First-principles data

When L12 Ni3Ge (space group Pm-3m) is calculated with DFT (PBEsol), the volume per atom is 10.9 Å^3/atom. When Hf3Pd3Cu2AuIn3 (space group Imm2) is calculated with vdW-DF2, the density of states within about 0.4 eV of the Fermi energy is 0.467 states/eV per atom. In experiments on unstrained Li2O (Fm-3m), the volume is 8.18 Å³/atom (diffraction). We ran PET-MAD-S 1.6 (machine-learned potential) on lithium oxide (space group P42/mnm) (uniaxially strained by -0.75% along [100]) and found that its volume per atom is 9.3 Å^3/atom. We ran SevenNet-l3i5 (machine-learned potential) on intermetallic BaPtZnAl2 (space group I4mm) and found that its Voigt–Reuss–Hill shear modulus is 21.24 GPa, its E_Hill is 57.15 GPa, its stiffness matrix element C11 is 90.12 GPa, its stiffness matrix element C12 is 32.63 GPa, its stiffness matrix element C13 is 54.01 GPa and its stiffness matrix element C33 is 102.8 GPa. When SAt (space group P-1) is calculated with DFT-LDA (remark: doubtful: it relaxed to a cell whose proportions differ from the given one's by over 8%), the lowest Γ-point phonon frequency excluding acoustic modes (imaginary reported as negative) is 45.57 cm⁻¹. When ZnPbSn2P3Sb (space group P1) (-0.5% biaxial strain in the (100) plane) is calculated with hybrid DFT (HSE06), the volume per atom is 27.3 Å^3/atom. When CuGa3As2Se2 (space group P-4m2) is calculated with DFT-LDA (remark: without LO-TO splitting), the highest phonon wavenumber at q = 0 (without LO–TO splitting) is 283 cm⁻¹. When Cd2TeSe (space group P-4m2) is calculated with DFT (PBEsol), the K0 is 46 GPa.